Computed values

| formula | space group | system | expt. | method | remark | result |
|---|---|---|---|---|---|---|
| Al1 C1 Nb1 O1 | P3m1, trigonal | - | - | MACE-MPA-0 (machine-learned potential) | - | lowest Γ-point phonon frequency excluding acoustic modes (imaginary reported as negative) 81.46 cm⁻¹ |
| AlTiC2 | R-3m | - | - | PBEsol | - | incompressibility 228 GPa |
| As2 Ga1 In1 | P-4m2, tetragonal | cell parameters taken from InGaP2 | Ga0.5In0.5As (alloy): band gap = 0.8 eV (polycrystal, 100 K, direct, n = 5e16 to 2.5e18 cm-3, photoconductivity) | HSE03 | - | calculated E_g 1.28 eV |
| Hf1 Pt1 Si1 | F-43m, cubic | under biaxial strain of -0.75% in the (111) plane | - | vdW-DF-cx | - | total energy per atom referenced to zero strain 2.077 meV/atom; average in-plane normal stress (+ tensile, − compressive) -2.405 GPa |
| Au3 Cd1 | Pm-3m, cubic | - | - | LDA | - | incompressibility 165 GPa |
| chalcopyrite-type LiPN2 | - | under uniaxial strain of +2% in the [100] direction, other dimensions fixed | - | PBE | doubtful | directional harmonic mean hole mass ⟨1/m_h*⟩⁻¹ 1.243 m₀ |
| B1 N1 | Fmm2, orthorhombic | under biaxial strain of +1% in the (010) plane | unstrained B1 N1 (hexagonal, P63/mmc): band gap = 6.0 eV (direct) | HSE06 | - | calculated E_g 4.61 eV |
| Au5 Sn1 | R32, rhombohedral | +1.6% [0001] uniaxial strain | unstrained Au5 Sn1 (ζ', hcp, R32): density = 17.08 g/cm³; unstrained Au5 Sn1 (R32): a = 5.092, c = 14.333 Å (diffraction) | PBEsol | - | unit cell dimension a 5.040 Å; length of lattice vector c 14.70 Å; density 17.00 g/cc; mean distance to the closest neighbouring atom 2.889 Å; minimum first-shell distance around Sn 2.911 Å; distance from tin to the furthest atom in its first coordination sphere 2.978 Å |
| RhNiAl2 | P4/mmm | - | - | PBEsol | - | θ_D^el 495.3 K |
| Ba1 Li5 | P6/mmm, hexagonal | - | - | r2SCAN | - | intrinsic resistivity at 300 K 31.3 μΩ·cm |
| W5Mo3 | R32 | - | - | PET-OMat-S (machine-learned potential) | - | modulus of rigidity (Hill average) 116.0 GPa; Young's modulus (Voigt–Reuss–Hill average) 303.1 GPa; single-crystal elastic constant C11 406.6 GPa; single-crystal elastic constant C12 172.2 GPa; single-crystal elastic constant C13 204.1 GPa; single-crystal elastic constant C33 374.3 GPa |
| GaAl2Sb2As | I-4m2 | - | - | PET-OMAD-S (machine-learned potential) | - | incompressibility 54 GPa |
| In1 P1 | - | under biaxial strain of -0.5% in the (001) plane | unstrained In1 P1 (cubic, F-43m): bulk modulus = 71 GPa | PBEsol | - | incompressibility 68 GPa |
| β-WB | Cmcm | - | - | PW91 | - | electronic density of states near the Fermi level (within about 0.2 eV) 0.397 states/eV per atom; avg. Fermi velocity v_F 6.709 10⁵ m/s |
| As1 Ga1 | - | - | band gap = 1.43 eV (sphalerite, at Γ) | rVV10 | - | calculated E_g (direct) 0.217 eV |
| Au | - | - | density = 19.3 g/cm³ (fc cubic, 293 K), a = 4.078 Å (fcc, 298 K) | PBEsol | - | density 19.24 g/cc; mean distance to the closest neighbouring atom 2.886 Å; unit cell dimension a 4.081 Å; average of the 12 shortest interatomic distances from the Au site 2.886 Å |